Q: What does DFT (r2SCAN) give for LiAlSe2 in Pna21, #33?
A: The ε∞ (r2SCAN) is 4.55.

Task: estimate the DFT (r2SCAN) result for Y2O2Se in I4/mmm, #139.
Answer: ε∞ (r2SCAN) 5.53

Q: What does DFT (r2SCAN) give for Ag2InGaSe4 in I-4, #82?
A: The ε∞ (r2SCAN) is 8.02.

Task: estimate the DFT (r2SCAN) result for Pb6WO6(BO3)2 in Cmcm.
Answer: ε∞ (r2SCAN) 4.55

Q: What does DFT (r2SCAN) give for ZnAlON in Pna21?
A: The ε∞ (r2SCAN) is 4.18.

Q: What does DFT (r2SCAN) give for wurtzite-stannite Li2CdGeS4?
A: The ε∞ (r2SCAN) is 4.54.

Q: What does DFT (r2SCAN) give for wurtzstannite Cu2ZnSiSe4?
A: The ε∞ (r2SCAN) is 8.01.

Task: estimate the DFT (r2SCAN) result for Na2ZrS3 in C2/m, #12.
Answer: ε∞ (r2SCAN) 5.54

Q: What does DFT (r2SCAN) give for La2ZrO5 in Pnma, #62?
A: The ε∞ (r2SCAN) is 4.97.

Q: What does DFT (r2SCAN) give for gamma-InSe in R3m?
A: The ε∞ (r2SCAN) is 7.22.
Experiment gives it an electronic permittivity of 7.4 (in the basal plane).

Q: What does DFT (r2SCAN) give for Mg2ZnSeS2 in Cmc21, #36?
A: The ε∞ (r2SCAN) is 4.45.

Q: What does DFT (r2SCAN) give for SrTe3O8 in P42/m, #84?
A: The ε∞ (r2SCAN) is 4.72.